r²SCAN (on a learned potential's structures, which DFT didn't relax again where its forces were small, with any size correction from that potential's own relaxations) predicts that pyrochlore La2Sn2O7 has a migration barrier for interstitial H in all three directions of 0.743 eV. r²SCAN+rVV10 gives BiSb3Se6 in P2_1/m, No. 11 a density of 6.23 g/cm³ and a cohesive energy of 3.04 eV/atom. r²SCAN with independent particles and HSE06's gap, at long wavelengths predicts that BaAl2Se4 in Cccm, No. 66 (gap: HSE06, wavelength: 589, thickness: 500) has a long-wave refractive index by independent particles of 2.19 and a long-wave birefringence by independent particles of 0.070. r²SCAN predicts that Nb4V2Si5 in Ibam, No. 72 has a shear modulus of 130 GPa and a Young's modulus of 322 GPa. derived from HSE06, and from the study of doping limits (r²SCAN, against HSE06's band edges) gives rhombohedral BaTiO3 in R3m a span between the two doping limits of 3.65 eV. r²SCAN gives Pr4Pt3Te in Cmcm, No. 63 a density of 9.88 g/cm³, an energy above competing phases of 51 meV/atom and a states at Fermi level of 0.66 per eV per atom. r²SCAN predicts that Mg2Ag3Zn in Cmmm, No. 65 (spin-unpolarized) has a density of 7.07 g/cm³, a cohesive energy of 2.41 eV/atom and a states at Fermi level of 0.247 per eV per atom. HSE predicts that Rb24Pb7BiF48 in P1 has a theoretical band gap of 1.54 eV. HSE gives NaInSe2 in R-3m, No. 166 a theoretical band gap of 1.84 eV. r²SCAN gives the (10-11) surface of Ca2GdO3 in P-3m1, No. 164 a surface energy of 0.89 J/m². HSE predicts that Zn3Al2Te6 in R3, No. 146 has a formation energy of -0.59 eV per atom. r²SCAN predicts that the (10-12) surface of AlTi4N3 in P63/mmc has a surface energy of 2.16 J/m². r²SCAN+U gives Y7Ni4ScF32 in Cm, No. 8 (remark: the magnetic order is undecided) a magnetic moment of 0.00 μB per atom. HSE gives Ca6N2Te3 in R-3c, No. 167 a theoretical band gap of 2.85 eV. r²SCANh predicts that Ga3SiCN3 in Pm, No. 6 has a magnetic moment of 0.00 μB per atom. r²SCAN predicts that FeCo4Al in P3m1 has a formation energy of -0.23 eV per atom. r²SCAN predicts that a neutral O-site vacancy in copper metaborate CuB2O4 has a change of the net moment by a vacancy of -0.96 μB. HSE gives HoInGe2O7 in C2, No. 5 a formation energy of -2.21 eV per atom. a Pourbaix diagram (r²SCAN, with tabulated energies of ions and oxides) predicts that Zr7N8 in P-1 (pH: 0) has a driving force to decompose in water at pH 0 and 0.3 V of 1.86 eV per atom, a share of its atoms other than O and H that dissolve or leave as gas at pH 0 and 0.3 V of 53 % and a volume of the solids with oxygen that it turns into at pH 0 and 0.3 V, over its own of 1.3. DD-r²SCANH with spin-orbit coupling gives Hf2TiO6 in P4_2/mnm, No. 136 an excess of the least direct gap over the band gap by DD-r2SCANH of 0.04 eV. r²SCAN, for its lowest face gives Sc5AsTe5 in C2/m, No. 12 a surface energy of 0.35 J/m² and a work function of 3.82 eV. r²SCAN+rVV10 gives Sr6Sb3O2 in I4/mmm, No. 139 a formation energy of -1.87 eV per atom. r²SCAN gives a neutral O-site vacancy in Ba2Hf3O8 in C2/m, No. 12 a change of the net moment by a vacancy of 0.00 μB. r²SCAN+U gives double perovskite Ba2MnMoO6 a largest atomic moment of 4.22 μB, a magnetisation of 0.00 T and a lead of parallel spins over the best other order of -12 meV per magnetic atom. Experiment gives it an ordered moment of 3.87 μB (for Mn, 1.5 K, neutron powder diffraction). r²SCAN gives Ta4MoC4 in P3m1, No. 156 a magnetic moment of 0.00 μB per atom. r²SCAN gives MgHgSe2 in Pmn2_1, No. 31 a volume of 27.8 Å³ per atom. r²SCAN predicts that the (301) surface of MnFe8 in I4/mmm has a work function of 4.73 eV. r²SCAN gives the (211) surface of Ni3Ga7 in Im-3m (no spin) a surface energy of 1.26 J/m². HSE predicts that Ag2MoO4 in P-1, No. 2 has a theoretical least direct gap of 2.73 eV and a theoretical band gap with spin-orbit coupling of 2.66 eV. Experimentally, Ag2MoO4 (Fd-3m) has an optical gap of 3.38 eV (the highest of five samples, the lowest being 3.30 eV, at an unstated temperature, by diffuse reflectance, on a powder). r²SCAN predicts that the (11-1) surface of Sr2Pd2Sb in C2/c, No. 15 has a work function of 2.97 eV. GGA-PBEsol gives Cs16Ag7Nd8SnBr48 in Fm-3m a formation energy of -1.53 eV per atom. the study of doping limits (r²SCAN, against HSE06's band edges) predicts that Ba3In2O6 in I4/mmm, No. 139 has a n-type doping limit below the conduction-band bottom of -0.29 eV and a p-type doping limit above the valence-band top of 0.50 eV.